KF (Fm-3m): calculated and measured properties

### Thermal expansion at 300 K
| source | value | notes |
|---|---|---|
| PBE | 36.23 10⁻⁶/K | calculated |
| r2SCAN, quasi-harmonic to first order | 31 10⁻⁶/K | calculated |
| PBEsol | 32.62 10⁻⁶/K | calculated |
| LDA | 25.66 10⁻⁶/K | calculated |
| PET-OMAD-S (machine-learned potential) | 38.18 10⁻⁶/K | calculated |
| expt. | 31.7 10⁻⁶/K | NaCl structure, 300 K, dilatometer |
| expt. | 31.4 10⁻⁶/K | 300 K |
| expt. | 34.8 10⁻⁶/K | 300 K |

### Lattice thermal conductivity at 300 K
| source | value | notes |
|---|---|---|
| r2SCAN | 6.3 W/(m K) | calculated |
| expt. | 7.07 W/(m K) | thermal conductivity, polycrystal, 273 K, pressed compact |

### C44
| source | value | notes |
|---|---|---|
| revPBE | 13.3 GPa | calculated |
| MACE-MPA-0+D3(BJ) (machine-learned potential) | 13.48 GPa | calculated |
| r2SCAN+D3 | 12 GPa | calculated |
| PBEsol | 13.52 GPa | calculated |
| rVV10 | 12.6 GPa | calculated |
| PBE+D3 | 12.9 GPa | calculated |
| r2SCAN+rVV10 | 11.7 GPa | calculated |
| LAK | 12.2 GPa | calculated |
| PET-OMAD-S (machine-learned potential) | 13.88 GPa | calculated |
| HSE06 | 14 GPa | calculated |
| RPBE | 13.2 GPa | calculated |
| PBE | 13.48 GPa | calculated |
| r2SCAN | 12.3 GPa | calculated |
| PBE0 | 14 GPa | calculated |
| expt. | 12.32 GPa | single crystal, 300 K |
| expt. | 12.5 GPa | single crystal, 300 K |